First-principles data

Crystal; Space group; System; experiment; Method; Remark; Result
MoRu6Co3; P3m1; Au substituting for Ru (site 4 of 6), 4.17% Au; -; PBEsol; -; "a-axis length 2.669 Å; c lattice constant 20.78 Å; average of the 12 shortest interatomic distances from the doping site 2.687 Å; volumetric strain based on volume per atom 0.655 %"
Zn2SnGeP4; I-4; Cd substituting for Zn (site 2 of 2), 1 in 10; -; r2SCAN; -; "a-axis length 5.577 Å; c lattice constant 11.05 Å; average of the 4 shortest interatomic distances from the doping site 2.542 Å; volumetric strain based on volume per atom 1.204 %"
Al2NP; P-4m2; O substituting for N, 1 in 8; -; r2SCAN; -; "a-axis length 3.503 Å; c lattice constant 4.829 Å; average of the 4 shortest interatomic distances from the doping site 2.080 Å; volumetric strain based on volume per atom 0.090 %"
GaTa₂C MAX phase; P6₃/mmc; lead dopant on a gallium site, 1 in 8; -; r2SCAN; -; "a-axis length 3.122 Å; c lattice constant 13.66 Å; average of the 12 shortest interatomic distances from the doping site 3.011 Å; volumetric strain based on volume per atom 1.788 %"
AlGa₂NP₂; P3m1; -; -; r2SCAN; -; "a-axis length 3.642 Å; c lattice constant 17.97 Å"
AlTi₄SiC₂; P6̄m2; -; -; r2SCAN; -; "a-axis length 3.050 Å; c lattice constant 13.26 Å"
SnPb₃S₂Se₂; Pmm2; -; -; r2SCAN; -; "a-axis length 4.251 Å; b-axis length 6.069 Å; c lattice constant 8.609 Å"
Cu₃Ag₅Co₄; P3m1; -; -; PBEsol; -; "a-axis length 2.672 Å; c lattice constant 26.02 Å"
Zr₂Hf₄C₃N₃; Pmm2; -; -; r2SCAN; -; "a-axis length 3.258 Å; b-axis length 4.603 Å; c lattice constant 9.777 Å"
PbO2; -; (010) film, about 15 Å thick; -; PBEsol; -; "a-axis length 5.067 Å; b-axis length 5.478 Å; avg. NN distance rNN 2.128 Å; geometric thickness (center to center of the outermost atoms) 13.79 Å"
Ni₂NpSi₂; I4/mmm; -; a = 3.935, c = 9.466 Å (ThCr2Si2 type); PBEsol; -; "a-axis length 3.868 Å; c lattice constant 9.618 Å"
AlHg₂AgSe₄; I4̄2m; -; -; r2SCAN; -; "a-axis length 6.095 Å; c lattice constant 11.63 Å"
α-BiLi; -; antimony dopant on a bismuth site, 1 in 16; -; r2SCAN; doubtful: the k-mesh, or the interpolation on it, may be too coarse; "a-axis length 3.345 Å; c lattice constant 4.199 Å"
CdI2-type SnSe₂; -; gold dopant on a tin site, 1 in 9; -; r2SCAN+rVV10; -; "a-axis length 3.881 Å; average of the 6 shortest interatomic distances from the doping site 2.744 Å"
PdRb₂H₆; Fm3̄m; barium dopant on a rubidium site, 1 in 8; -; r2SCAN; -; "a-axis length 8.425 Å; average of the 12 shortest interatomic distances from the doping site 2.896 Å; volumetric strain based on volume per atom -3.513 %"
AlAu₂; Pnma; -; -; r2SCAN; -; "a-axis length 6.821 Å; b-axis length 3.249 Å; c lattice constant 8.928 Å; density ρ 14.13 g/cm³; avg. NN distance rNN 2.647 Å; minimum distance between any two atoms 2.635 Å"
SnGe2; Pmm2; -; -; r2SCAN; -; "a-axis length 4.216 Å; b-axis length 4.231 Å; c lattice constant 18.03 Å"
Zn₃CdSTe₃; Pm; -; -; r2SCAN; -; "a-axis length 7.002 Å; b-axis length 4.286 Å; c lattice constant 7.383 Å"
Sc₅Sb₄Bi; Immm; tin dopant on an antimony site (site 2 of 2), 12.5% Sn; -; r2SCAN; -; "a-axis length 4.173 Å; b-axis length 5.909 Å; c lattice constant 20.93 Å; average of the 6 shortest interatomic distances from the doping site 2.936 Å; volumetric strain based on volume per atom 0.075 %"
ScAl2Si2; P-3m1; Mn substituting for Sc, 7.14% Mn; -; PBEsol; -; "a-axis length 4.106 Å; c lattice constant 6.169 Å; average of the 6 shortest interatomic distances from the doping site 2.693 Å; volumetric strain based on volume per atom -0.535 %"
Ru₂B₃; P6₃/mmc; osmium dopant on a ruthenium site, 1 in 16; -; r2SCAN; -; "a-axis length 2.911 Å; c lattice constant 12.77 Å; average of the 7 shortest interatomic distances from the doping site 2.190 Å; volumetric strain based on volume per atom 0.138 %"
Al₂Zn₂Gd; Fmmm; -; -; PBEsol; -; "a-axis length 5.762 Å; b-axis length 5.769 Å; c lattice constant 10.87 Å; density ρ 6.289 g/cm³; avg. NN distance rNN 2.590 Å; mean nearest-neighbour (NN) distance of gadolinium for a coordination number of 16 3.256 Å"
Bi₂SnMg; I4̄2d; -; -; PBEsol; -; "a-axis length 6.715 Å; c lattice constant 13.23 Å"
NiNaAsO₄; P1̄; -; -; HSE06; -; "a-axis length 4.966 Å; c lattice constant 26.44 Å"
Co₅FeMn₂B₄; Cm; -; -; PBEsol; -; "a-axis length 7.057 Å; b-axis length 4.143 Å; c lattice constant 7.009 Å"
SnLaO; P4/nmm; nitrogen dopant on an oxygen site, 1 in 8; -; r2SCAN; -; "a-axis length 4.103 Å; c lattice constant 8.498 Å; average of the 4 shortest interatomic distances from the doping site 2.334 Å; volumetric strain based on volume per atom 1.657 %"
Hg₃As₂Cl₂; P1̄; sulfur dopant on a chlorine site, 1 in 10; -; r2SCAN+D3(BJ); -; "a-axis length 4.268 Å; b-axis length 5.864 Å; c lattice constant 8.280 Å; average distance from the impurity site to its closest neighbour 2.379 Å; volumetric strain based on volume per atom -2.541 %"
ilmenite-type TiNiO₃; -; zirconium dopant on a nickel site, 1 in 8; -; r2SCAN; not the ground state; "a-axis length 5.052 Å; c lattice constant 13.90 Å; average of the 6 shortest interatomic distances from the doping site 2.101 Å; volumetric strain based on volume per atom 2.353 %"
Sr2In3; C2/m; Pb substituting for In (site 1 of 3), 1 in 18; -; PBEsol; -; "a-axis length 11.06 Å; b-axis length 11.07 Å; c lattice constant 5.149 Å; average of the 4 shortest interatomic distances from the doping site 3.224 Å; volumetric strain based on volume per atom 0.550 %"
BaCu2SnSe4; Ama2; -; a = 11.121, b = 11.237, c = 6.753 Å (298 K, diffraction, on the paper's own axes); r2SCAN; -; "a-axis length 11.08 Å; b-axis length 11.36 Å; c lattice constant 6.788 Å"
Ge₄SSe₃; -; 2D slab; -; PBEsol; -; "a-axis length 7.807 Å; b-axis length 8.103 Å; geometric thickness (center to center of the outermost atoms) 2.639 Å"
Co₃Se₄O₁₀Cl₂; C2/m; indium dopant on a cobalt site (site 1 of 2), 1 in 6; -; r2SCAN; -; "a-axis length 7.301 Å; b-axis length 14.09 Å; c lattice constant 5.875 Å; average of the 4 shortest interatomic distances from the doping site 2.191 Å; volumetric strain based on volume per atom 2.406 %"